DFT results

Task: estimate the PBE result for MnB₄ (space group Pnnm, No. 58) (spin-unpolarized).
Answer: volume 7.2 Å³ per atom
In experiments on MnB4 (C2/m), the volume is 7.33 Å³/atom (diffraction).

Q: What does r²SCAN+D3(BJ) give for a 2D sheet of InGaSe₂?
A: The calculated band gap is 2.00 eV.

Q: What does MACE-MPA-0 (machine-learned potential) give for Zn4STe2Se (space group Pmm2)?
A: The volume is 25.8 Å³ per atom.

Q: What does PBE+D3(BJ) give for Sn₂PtS₅Se (space group Cm, No. 8)?
A: The formation energy is -0.50 eV per atom.

Q: What does MACE-MPA-0+D3(BJ) (machine-learned potential) give for AlB3N3P (space group Cm)?
A: The volume is 11.1 Å³ per atom.

Q: What does PBEsol give for Cs₂RuCl₆ (space group Fm3̄m, No. 225) (under uniaxial strain of +1.5% in the [001] direction)?
A: The largest spin moment on one atom is 1.373 μB, the energy relative to the unstrained cell is 0.130 meV/atom and the uniaxial stress, positive in tension is 0.205 GPa.

Q: What does WC give for TaNb₂N₃ (space group C2/m, No. 12) (remark: doubtful: it includes the strain energy of another functional's geometry)?
A: The formation energy is -1.14 eV per atom.

Task: estimate the PBEsol result for Sc₂InN₃ (space group Immm, No. 71) (+2.4% biaxial strain in (001), no Poisson relaxation) (remark: without LO-TO splitting).
Answer: highest zone-center phonon 521 cm⁻¹

Q: What does r2SCAN give for Si₄GeSn₃ (space group Cm, No. 8) (under biaxial strain of -3% in the (001) plane)?
A: The volume is 24.6 Å³ per atom.

Q: What does PBEsol give for ScAg₂ (space group I4/mmm, No. 139) (same cell size and shape as ScCu₂)?
A: The mean distance to the nearest neighbour is 2.680 Å and the mean distance from the Ag site to its 14 nearest neighbours is 2.855 Å.

Task: estimate the PBEsol result for IrAuGe₂ (space group Pmn2₁, No. 31).
Answer: volume 16.6 Å³ per atom

Task: estimate the SevenNet-0+D3(BJ) (machine-learned potential) result for Sb₄S₃Te₃ (space group C2/m, No. 12).
Answer: shear modulus (Hill average) 10.99 GPa and Young's modulus (Hill average) 29.73 GPa

Task: estimate the LAK result for PbNdZnTaO₆ (space group F4̄3m, No. 216) (5 GPa).
Answer: volume 12.7 Å³ per atom

Task: estimate the r2SCAN result for antifluorite K₂O.
Answer: electron effective mass 0.41 electron masses

Q: What does PET-OMat-S (machine-learned potential) give for AgGaSn (space group I4mm, No. 107)?
A: The lowest optical phonon at the zone centre (negative if imaginary) is 30.16 cm⁻¹.

Q: What does LDA give for K3Ta2NbO9 (space group P-3m1)?
A: The calculated band gap is 1.77 eV.